DFT results

According to PBE, Pd3Ni3Mn2N2 [P4mm] (-0.8% uniaxial strain along [001]) has a net magnetic moment of 1.0 μB/atom.
According to MACE-MPA-0 (machine-learned potential), BAlAsSb [Pmm2] (remark: doubtful: it relaxed to a cell whose proportions differ from the given one's by over 8%) has a bulk modulus of 79 GPa.
According to MACE-MPA-0 (machine-learned potential), CsSe2O6 [Fd-3m] has a longitudinal speed of sound in a polycrystal of 6.059 km/s, a transverse speed of sound in a polycrystal of 3.605 km/s and an elastic Debye temperature of 494.4 K.
At the PBE0@PBE level, ZnSiO3 ilmenite shows a calculated band gap of 6.7 eV.
According to PBE, InGaPSb [P3m1] has a volume of 28 Å³/atom.
At the r2SCAN level, Ti3NbO8 [P2/m] (ε_biax = -1% in the (010) plane) shows a volume of 11 Å³/atom.
According to PBE+D3(BJ), Zn3S2Se [I-4m2] has a formation energy of -0.8 eV/atom.
At the PBEsol level, GaScMgO4 [R3m] (ε_biax = -1.5% in the (0001) plane) shows an energy relative to the unstrained cell of 4.921 meV/atom and a mean in-plane stress, positive in tension of -4.581 GPa.
At the GW (G₀W₀@LDA) level, AlBN2 [P-6m2] (6 GPa) shows a calculated smallest direct gap of 3.328 eV.
At the r2SCAN level, a nanosheet of ScTeCl (in the unit cell of GaTeCl) shows an ionization energy of 7.5 eV.
According to r2SCAN, InYN2 [P21/m] (ε_biax = -1.5% in the (010) plane) has a calculated smallest direct gap of 1.318 eV.
At the r2SCAN level, Y2SiGeO7 [Cm] shows a volume of 14 Å³/atom.
According to SCAN, VOF3 [P41] (remark: doubtful: it includes the strain energy of another functional's geometry) has an energy relative to the Pnc2 structure of -94.14 meV/atom.
At the r2SCAN level, WNbC2 [Pmm2] shows a volume of 11 Å³/atom.
According to BLYP, SiO2 [Fddd] (ε_biax = +0.5% in the (001) plane) has a hole mass (harmonic mean over directions) of 2.442 m_e, an energy relative to the unstrained cell of 0.267 meV/atom and a mean in-plane stress, positive in tension of 0.586 GPa.
At the PBE level, Co2Ba4Li3P6 [Cmcm] shows a formation energy of -0.7 eV/atom.
At the PBE+U level, NiCaC2O6 [R-3] shows a formation energy of -2.2 eV/atom.
According to PBEsol, a nanosheet of ReMo2NbS8 has a calculated band gap of 1.2 eV.
At the PBE level, a nanosheet of ReVS4 shows an electron affinity of 4.5 eV.
At the SevenNet-0 (machine-learned potential) level, NiSi [F-43m] (12 GPa) shows a volume of 15 Å³/atom. In the lab, NiSi (Pnma) at ambient pressure shows a volume of 12.15 Å³/atom (diffraction).
According to r2SCAN, InSc3Y2As6 [Cm] (remark: doubtful: it includes the strain energy of another functional's geometry) has a formation energy of -1.4 eV/atom.
At the PET-OMAD-S+D3(BJ) (machine-learned potential) level, In2SeS [R3m] (at 6 GPa) shows a volume of 23 Å³/atom.
At the MACE-MPA-0 (machine-learned potential) level, KCsO [F-43m] shows a lowest optical phonon at the zone centre (negative if imaginary) of 122.6 cm⁻¹.
According to SevenNet-l3i5 (machine-learned potential), AlGaIn2O6 [P-6m2] has a bulk modulus of 171 GPa.
According to r2SCAN, Na2CO3 [C2/m] (ε_biax = -1.5% in the (001) plane) has a volume of 11 Å³/atom. When unstrained Na2CO3 (C2/m) is measured, the volume is 11.39 Å³/atom (110 K, diffraction).
At the GFN1-xTB (tight binding) level, alpha-Si3N4 [P31c] (ε_biax = -1% in the (0001) plane) shows a calculated smallest direct gap of 4.966 eV. In the lab, unstrained Si3N4 (P31c) shows an optical gap of 5.6 eV (powder, diffuse reflectance edge).
According to WC, ZrAl2CaO6 [R32] (4.5 GPa) has a mean electron effective mass of 1.92 m_e.
At the r2SCAN+rVV10 level, AlYIn2N4 [Pm] shows a calculated band gap of 0.8 eV.
According to AM05, Fe3Mn [P2/m] has a net magnetic moment of 1.8 μB/atom.
According to GFN1-xTB (tight binding), Ga4PAs2Sb [Pmm2] (remark: without LO-TO splitting) has a highest zone-center phonon frequency of 301 cm-1.
At the PBE+D3(BJ) level, SnZrSe4 [P2/m] shows a density of 5.780 g/cm³, a mean distance to the nearest neighbour of 2.698 Å, a lattice constant a of 5.975 Å, a lattice constant b of 3.773 Å, a lattice constant c of 6.706 Å and a β of the conventional cell of 92.21 °.
According to LDA, Ga8N5P3 [P3m1] (remark: doubtful: it includes the strain energy of another functional's geometry) has a formation energy of -0.4 eV/atom.